{"formula": "A15 Cr3Pt", "sg": "Pm-3n", "xc": "r²SCAN", "average volume per atom [A^3/atom]": 12.4, "lab value": "volume = 13.08 Å³/atom (diffraction)"}
{"formula": "AlBiMg2O6", "sg": "R3", "xc": "HSE06+BSE", "electron–hole binding energy of the lowest direct excitonic state [eV]": 0.541, "energy of the lowest optically active exciton [eV]": 2.788, "n at 589 nm including e–h interaction": 2.189}
{"formula": "CoMnNbSi2", "sg": "I-4m2", "xc": "LDA", "remark": "not the ground state; doubtful", "shear modulus (VRH average) [GPa]": 73.75, "VRH-averaged elastic modulus E [GPa]": 199.3, "C11 [GPa]": 294.4, "C12 [GPa]": 181.9, "C13 [GPa]": 193.2, "C33 [GPa]": 279.9}
{"formula": "Pd8Se7S", "sg": "P1", "case": "at 3 GPa", "xc": "r²SCAN", "average volume per atom [A^3/atom]": 19.2}
{"formula": "Ir7Ni2", "sg": "P-31m", "xc": "MACE-MPA-0 (machine-learned potential)", "remark": "without LO-TO splitting", "highest Γ-point phonon frequency [1/cm]": 196}
{"formula": "In2MgSe4", "sg": "I-4", "xc": "r²SCAN", "shear modulus (VRH average) [GPa]": 15.90, "VRH-averaged elastic modulus E [GPa]": 40.57, "C11 [GPa]": 40.38, "C12 [GPa]": 23.36, "C13 [GPa]": 24.77}
{"formula": "InGa3Al2N6", "sg": "C222", "xc": "r²SCAN", "average electron effective mass [m_0]": 0.21}
{"formula": "RuTaW6", "sg": "P4/mmm", "xc": "r²SCAN", "average DOS within approximately ±0.2 eV of the Fermi level [states/eV per atom]": 0.660}